Calculated properties

Task: estimate the PBE+D3(BJ) result for an isolated sheet of CdI2-type PtO2 (2 layers).
Answer: calculated direct gap Eg,dir 2.018 eV

Q: What does DFT-PBE give for Ga2Al3P3As2 in No. 160?
A: The calculated direct gap Eg,dir is 1.197 eV.

Task: estimate the DFT-PBEsol result for ordered InP0.5Sb0.5(11-20) surface in No. 156 (6.6 Å film).
Answer: calculated direct gap Eg,dir 1.022 eV

Task: estimate the PBE0 result for ScPO4 in I-4.
Answer: calculated direct gap Eg,dir 7.461 eV

Task: estimate the HSE06@PBE result for RbBSe3 in No. 14.
Answer: calculated direct gap Eg,dir 2.652 eV

Task: estimate the PBE0@PBE result for ordered Ga0.8Al0.2P in No. 44.
Answer: calculated direct gap Eg,dir 3.073 eV

Task: estimate the optB88-vdW result for wurtzite CdTe in P63mc.
Answer: calculated direct gap Eg,dir 0.526 eV
In experiments on CdTe (P63mc), the band gap is 1.47 eV (film, UV-Vis absorption).

Q: What does DFT-PBE give for SnGeSb2Te5(010) surface in No. 8 (6.2 Å film)?
A: The calculated direct gap Eg,dir is 0.848 eV.

Task: estimate the HSE06@PBE result for a sheet of Bi2Sb2Se3Te3 in Cm (1 layer).
Answer: calculated direct gap Eg,dir 1.501 eV

Q: What does DFT-PBEsol give for an isolated sheet of GeSi3H (with Cl for the outermost H)?
A: The calculated direct gap Eg,dir is 0.473 eV.

Q: What does HSE06@PBE give for the (001) surface of GeSiO4 in C2 (19.0 Å film)?
A: The calculated direct gap Eg,dir is 4.735 eV.

Q: What does PBE0@PBE give for GaN(10-10) surface (5.6 Å film)?
A: The calculated direct gap Eg,dir is 3.734 eV.
Measurements on bulk GaN (wurtzite, P63mc) find a band gap of 3.4 eV (optical).

Q: What does DFT-HSE06 give for Rb2SnF6(11-20) surface in No. 164 (9.3 Å film)?
A: The calculated direct gap Eg,dir is 7.099 eV.

Task: estimate the DFT-HSE06 result for the (11-20) surface of GaAlPSb in P3m1 (4.1 Å film).
Answer: calculated direct gap Eg,dir 2.415 eV

Q: What does DFT-PBEsol give for hexagonal La2O2S?
A: The calculated direct gap Eg,dir is 3.169 eV.

Task: estimate the HSE03 result for LaCuOSe in P4/nmm.
Answer: calculated direct gap Eg,dir 2.493 eV
Measurements on it find a band gap of 2.8 eV (powder, diffuse reflectance absorption edge).

Task: estimate the PBE+D3(BJ) result for a sheet of MgSn5O6 in Pmm2 (1 layer).
Answer: calculated direct gap Eg,dir 2.798 eV

Task: estimate the revTPSS result for PbTe in No. 194 (remark: doubtful: the gap is so narrow that the bands may be crossed or inverted).
Answer: calculated direct gap Eg,dir 0.234 eV
When PbTe (rocksalt, Fm-3m) is measured, the smallest direct gap is 0.32 eV (300 K).

Task: estimate the DFT-PBE result for ZnSiN2 in No. 160.
Answer: calculated direct gap Eg,dir 0.584 eV

Task: estimate the HSE06@PBE result for SnGeSTe in No. 160.
Answer: calculated direct gap Eg,dir 0.259 eV

Q: What does DFT-PBE give for ordered Sn0.25Si0.25Ge0.5(11-20) surface in No. 156 (4.1 Å film, hydrogen-capped)?
A: The calculated direct gap Eg,dir is 2.932 eV.

Q: What does DFT-HSE06 give for AlBN2 in Pmc21?
A: The calculated direct gap Eg,dir is 5.993 eV.

Q: What does DFT-r2SCAN give for ordered PbSe0.8Te0.2(100) surface in No. 12 (12.6 Å film)?
A: The calculated direct gap Eg,dir is 0.865 eV.

Task: estimate the HSE06@PBE result for ordered Ge0.75Si0.25(010) surface in No. 44 (19.6 Å film, hydrogen-capped).
Answer: calculated direct gap Eg,dir 0.884 eV

Q: What does PBE+D3(BJ) give for Bi2O2Se(101) surface in No. 139 (3.7 Å film)?
A: The calculated direct gap Eg,dir is 1.916 eV.

Q: What does HSE06@PBE give for SnGe2SeTe2(11-20) surface in No. 156 (4.2 Å film)?
A: The calculated direct gap Eg,dir is 1.421 eV.

Q: What does TPSS give for rock-salt RbH(110) surface in No. 225 (8.4 Å film)?
A: The calculated direct gap Eg,dir is 2.957 eV.
Measurements on bulk RbH (Fm-3m) find an optical gap of 4.91 eV (at an unstated temperature, by optical transmission).

Task: estimate the DFT-r2SCAN result for ordered Sc0.5Al0.5N(11-20) surface in No. 156 (6.7 Å film).
Answer: calculated direct gap Eg,dir 2.623 eV

Q: What does HSE06@PBE give for MoSSe in No. 8?
A: The calculated direct gap Eg,dir is 1.802 eV.

Q: What does r2SCAN+D3(BJ) give for β-InSe?
A: The calculated direct gap Eg,dir is 0.875 eV.
In experiments on InSe (P63/mmc), the band gap is 1.28 eV.

Task: estimate the DFT-HSE06 result for Cs2O(11-20) surface in No. 166 (8.5 Å film).
Answer: calculated direct gap Eg,dir 1.411 eV
Experimentally, bulk Cs2O (R-3m) has a smallest direct gap of 2.2 eV (powder, 4.2 K, optical absorption).

Task: estimate the DFT-r2SCAN result for Ge(111) surface (16.4 Å film, hydrogen-capped).
Answer: calculated direct gap Eg,dir 0.591 eV